When RbK2Bi (P-6m2) is calculated with DFT-PBEsol, the elastic stiffness c44 is 4.34 GPa, the Poisson's ratio from the Hill-averaged bulk and shear moduli is 0.279, the longitudinal wave velocity of the polycrystalline aggregate is 2.369 km s⁻¹, the polycrystalline transverse sound velocity is 1.312 km s⁻¹ and the Debye temperature from elastic wave velocities is 121.5 K.

We ran PET-OMat-S (machine-learned potential) on Ti2MoSb (P4/mmm, No. 123) and found that its elastic stiffness c44 is 43.38 GPa, its Poisson's ratio from the Hill-averaged bulk and shear moduli is 0.340, its longitudinal wave velocity of the polycrystalline aggregate is 5.262 km s⁻¹, its polycrystalline transverse sound velocity is 2.591 km s⁻¹ and its Debye temperature from elastic wave velocities is 334.1 K.

When CdSe (P63mc) is measured, the C44 is 13.4 GPa, the Poisson's ratio is 0.37, the longitudinal speed of sound is 3.68 km/s (polycrystal, 295 K, ultrasonic pulse-echo), the transverse speed of sound is 1540 m/s (hexagonal, class 6mm, piezoelectrically stiffened shear mode v4D) and the Debye temperature is 181 K. We ran PET-OMAD-S+D3(BJ) (machine-learned potential) on wurtzite CdSe (P63mc) and found that its elastic stiffness c44 is 11.34 GPa, its Poisson's ratio from the Hill-averaged bulk and shear moduli is 0.393, its longitudinal wave velocity of the polycrystalline aggregate is 3.544 km s⁻¹, its polycrystalline transverse sound velocity is 1.490 km s⁻¹ and its Debye temperature from elastic wave velocities is 166.7 K.

We ran MACE-MPA-0 (machine-learned potential) on Ba3Zr2PbO9 (P-3m1, No. 164) and found that its elastic stiffness c44 is 76.04 GPa, its Poisson's ratio from the Hill-averaged bulk and shear moduli is 0.270, its longitudinal wave velocity of the polycrystalline aggregate is 5.859 km s⁻¹, its polycrystalline transverse sound velocity is 3.287 km s⁻¹ and its Debye temperature from elastic wave velocities is 434.6 K.

We ran DFT-PBEsol on RbAuS2 (P4/mbm, No. 127) and found that its elastic stiffness c44 is 10.11 GPa, its Poisson's ratio from the Hill-averaged bulk and shear moduli is 0.287, its longitudinal wave velocity of the polycrystalline aggregate is 2.821 km s⁻¹, its polycrystalline transverse sound velocity is 1.543 km s⁻¹ and its Debye temperature from elastic wave velocities is 172.5 K.

We ran EAM (force field) on W2Al5 (P4/mbm, No. 127) and found that its elastic stiffness c44 is 27.92 GPa, its Poisson's ratio from the Hill-averaged bulk and shear moduli is 0.340, its longitudinal wave velocity of the polycrystalline aggregate is 4.446 km s⁻¹, its polycrystalline transverse sound velocity is 2.188 km s⁻¹ and its Debye temperature from elastic wave velocities is 274.0 K.

When RuCo8 (I4/mmm, No. 139) is calculated with MACE-MPA-0 (machine-learned potential), the elastic stiffness c44 is 141.6 GPa, the highest Γ-point phonon frequency of the simulation cell is 226.5 cm⁻¹, the Poisson's ratio from the Hill-averaged bulk and shear moduli is 0.276, the longitudinal wave velocity of the polycrystalline aggregate is 6.061 km s⁻¹, the polycrystalline transverse sound velocity is 3.374 km s⁻¹ and the Debye temperature from elastic wave velocities is 498.3 K.

When MgAuP (P3m1) is calculated with MACE-MPA-0 (machine-learned potential), the elastic stiffness c44 is 9.50 GPa and the Poisson's ratio from the Hill-averaged bulk and shear moduli is 0.393.

When La2PtSe (P6_3/mmc, No. 194) is calculated with PET-OMAD-S (machine-learned potential), the elastic stiffness c44 is 16.16 GPa, the Poisson's ratio from the Hill-averaged bulk and shear moduli is 0.396, the longitudinal wave velocity of the polycrystalline aggregate is 3.342 km s⁻¹, the polycrystalline transverse sound velocity is 1.386 km s⁻¹ and the Debye temperature from elastic wave velocities is 154.3 K.

When Mg6Pd2Cu (P-3m1, No. 164) is calculated with PET-MAD-S 1.6 (machine-learned potential), the elastic stiffness c44 is 16.75 GPa, the Poisson's ratio from the Hill-averaged bulk and shear moduli is 0.329, the longitudinal wave velocity of the polycrystalline aggregate is 4.573 km s⁻¹, the polycrystalline transverse sound velocity is 2.308 km s⁻¹ and the Debye temperature from elastic wave velocities is 297.2 K.

When HfTi3C3N (R3m, No. 160) is calculated with PET-OMAD-S (machine-learned potential), the elastic stiffness c44 is 193.2 GPa and the Poisson's ratio from the Hill-averaged bulk and shear moduli is 0.208.

We ran PET-OMat-S+D3(BJ) (machine-learned potential) on 1T-ZrS2 and found that its elastic stiffness c44 is 14.12 GPa and its Poisson's ratio from the Hill-averaged bulk and shear moduli is 0.227.

We ran SevenNet-0 (machine-learned potential) on ordered Cd0.8Zn0.2S (I-4, No. 82) and found that its elastic stiffness c44 is 25.30 GPa and its Poisson's ratio from the Hill-averaged bulk and shear moduli is 0.361.

When Sr2IrN2 (I4/mmm, No. 139) is calculated with PET-MAD-S 1.6 (machine-learned potential), the elastic stiffness c44 is 23.15 GPa, the Poisson's ratio from the Hill-averaged bulk and shear moduli is 0.292, the longitudinal wave velocity of the polycrystalline aggregate is 4.179 km s⁻¹, the polycrystalline transverse sound velocity is 2.264 km s⁻¹ and the Debye temperature from elastic wave velocities is 280.6 K.

We ran PET-OMat-S (machine-learned potential) on Fe2Pd3Au (P4/mmm, No. 123) and found that its elastic stiffness c44 is 71.03 GPa, its Poisson's ratio from the Hill-averaged bulk and shear moduli is 0.342, its longitudinal wave velocity of the polycrystalline aggregate is 4.321 km s⁻¹, its polycrystalline transverse sound velocity is 2.115 km s⁻¹ and its Debye temperature from elastic wave velocities is 288.2 K.

When HfIn2 (I4_1/amd, No. 141) is calculated with SevenNet-l3i5 (machine-learned potential), the elastic stiffness c44 is 26.76 GPa, the Poisson's ratio from the Hill-averaged bulk and shear moduli is 0.396, the longitudinal wave velocity of the polycrystalline aggregate is 3.297 km s⁻¹, the polycrystalline transverse sound velocity is 1.368 km s⁻¹ and the Debye temperature from elastic wave velocities is 164.0 K.

We ran PET-OMAD-S (machine-learned potential) on YPdBi2 (P4/nmm) and found that its elastic stiffness c44 is 27.39 GPa, its Poisson's ratio from the Hill-averaged bulk and shear moduli is 0.325, its longitudinal wave velocity of the polycrystalline aggregate is 3.189 km s⁻¹, its polycrystalline transverse sound velocity is 1.624 km s⁻¹ and its Debye temperature from elastic wave velocities is 187.2 K.

We ran DFT-PBEsol on BaAu2Si (I4_1/amd, No. 141) and found that its elastic stiffness c44 is 7.21 GPa, its Poisson's ratio from the Hill-averaged bulk and shear moduli is 0.383, its longitudinal wave velocity of the polycrystalline aggregate is 3.300 km s⁻¹, its polycrystalline transverse sound velocity is 1.438 km s⁻¹ and its Debye temperature from elastic wave velocities is 158.9 K.

Measurements on Y2Si2O7 (C2/m) find a Poisson's ratio of 0.32. We ran SevenNet-0+D3(BJ) (machine-learned potential) on Y2Si2O7 (P4_32_12, No. 96) and found that its elastic stiffness c44 is 43.13 GPa, its highest Γ-point phonon frequency of the simulation cell is 1003 cm⁻¹, its Poisson's ratio from the Hill-averaged bulk and shear moduli is 0.312, its longitudinal wave velocity of the polycrystalline aggregate is 7.414 km s⁻¹, its polycrystalline transverse sound velocity is 3.873 km s⁻¹ and its Debye temperature from elastic wave velocities is 558.8 K.

When AlGaPbBr6 (R3) is calculated with MACE-MPA-0+D3(BJ) (machine-learned potential), the elastic stiffness c44 is 2.95 GPa, the highest Γ-point phonon frequency of the simulation cell is 397.2 cm⁻¹, the ΔH_mix relative to Ga2PbBr6 (R3) and Al2PbBr6 (R3) is -28.34 meV atom⁻¹ and the Poisson's ratio from the Hill-averaged bulk and shear moduli is 0.265.

When V5MnFe4 (P4/mmm) is calculated with SevenNet-0 (machine-learned potential), the elastic stiffness c44 is 25.80 GPa, the Poisson's ratio from the Hill-averaged bulk and shear moduli is 0.428, the longitudinal wave velocity of the polycrystalline aggregate is 5.709 km s⁻¹, the polycrystalline transverse sound velocity is 2.030 km s⁻¹ and the Debye temperature from elastic wave velocities is 300.7 K.

When CuCd2InS4 (I-42m, No. 121) is calculated with PET-OMat-S (machine-learned potential), the elastic stiffness c44 is 30.54 GPa, the Poisson's ratio from the Hill-averaged bulk and shear moduli is 0.337, the longitudinal wave velocity of the polycrystalline aggregate is 4.326 km s⁻¹, the polycrystalline transverse sound velocity is 2.144 km s⁻¹ and the Debye temperature from elastic wave velocities is 248.9 K.

We ran PET-OMat-S (machine-learned potential) on ZrTiNbN3 (I4mm, No. 107) and found that its elastic stiffness c44 is 69.11 GPa, its Poisson's ratio from the Hill-averaged bulk and shear moduli is 0.303, its longitudinal wave velocity of the polycrystalline aggregate is 7.588 km s⁻¹, its polycrystalline transverse sound velocity is 4.037 km s⁻¹ and its Debye temperature from elastic wave velocities is 602.8 K.

When Pd5Au2Te (I4/mmm) is calculated with PET-OMAD-S (machine-learned potential), the elastic stiffness c44 is 59.69 GPa, the Poisson's ratio from the Hill-averaged bulk and shear moduli is 0.388, the longitudinal wave velocity of the polycrystalline aggregate is 3.959 km s⁻¹, the polycrystalline transverse sound velocity is 1.695 km s⁻¹ and the Debye temperature from elastic wave velocities is 226.4 K.